DFT results

* Li2TlI2Cl (space group I-42m): DFT (LDA) (remark: doubtful) hole effective mass (harmonic mean over directions) 1.203 m_e
* BaCuAs (space group I41md), (100) face, 4.4 Å film: hybrid DFT (HSE06) electron affinity (EA) 1.27 eV
* TaNbCN (space group P3m1): MACE-MPA-0 (machine-learned potential) lowest ω_opt(Γ) (< 0 if imaginary) 130.5 1/cm
* V2WRh (space group P4/mmm), (110) face, 8.6 Å film: HISS+SOC calculated Eg 0.00 eV
* BaAuZn2Si (space group I4mm), (100) surface, 6.6 Å film: DFT (LDA) density of states within about 0.2 eV of the Fermi energy 0.475 states/eV per atom
* CuPtCo2O4 (space group P2/m): OFR2 (remark: doubtful: it includes the strain energy of another functional's geometry) energy of mixing ΔE_mix (reference states: PtCoO2 and CuCoO2, both in space group R-3m) 23.74 meV per atom
* TaNi6Cu5 (space group P2/m): r2SCAN+rVV10 density of states within about 0.4 eV of the Fermi energy 0.602 states/eV per atom
* RbK2P (space group Fm-3m), As substituting for P, 1 in 8: DFT (r2SCAN) lattice parameter along the a axis 8.006 angstrom, average distance from the dopant site to its 8 nearest neighbors 3.503 angstrom, relative variation of the volume per atom 0.776 %
* CaRuFeP2 (space group I-4m2), v_{P}⁰ center, 25-atom cell: DFT-PBEsol density of states within about 0.4 eV of the Fermi energy 0.615 states/eV per atom, degree of spin polarisation around EF -14.52 %, total magnetization of the cell 2.207 μ_B, highest spin moment of any atom 1.064 μ_B
* NiC4N6 (space group P42/mnm), Ga substituting for Ni, 1 in 4: PBEsol+SOC total magnetization of the cell 4.995 μ_B, highest spin moment of any atom 1.477 μ_B, largest orbital moment magnitude on any atom 0.129 μ_B
* RhZnSb (space group F-43m), (110) face, 8.6 Å film: r2SCAN+D3(BJ) electron work function 4.64 eV
* Cs4Mg2SnSi (space group Amm2): DFT-PBEsol bulk modulus B 12 GPa
* Cd3HgS2Se2 (space group R3m), (11-20) face, 10.5 Å film: DFT (r2SCAN) E_vac − E_VBM 5.95 eV
* Ba2ZrTiO6 (space group Fm-3m): r2SCANh calculated largest eigenvalue gap in the neighborhood of the Fermi level 3.623 eV, calculated E_LUMO − E_HOMO 3.623 eV; vs lab value: Ba2ZrTiO6 (alloy, Pm-3m): band gap 3.3 eV (diffuse reflectance)
* In5GaP4Sb2 (space group C222), neutral P interstitial, 24-atom cell, from the pure elements: r2SCAN+SOC (remark: doubtful) E_f 2.61 eV
* Ba2Au5Ga, (100)-oriented slab, about 10 Å thick (on the ordered crystal's own axes), with Ag for the outermost Au: DFT-PBEsol average nearest-neighbor distance ⟨dNN⟩ 2.752 angstrom, thickness between the outermost atoms 9.502 angstrom, nearest-neighbour distance from a substitution site to the rest of the slab 2.750 angstrom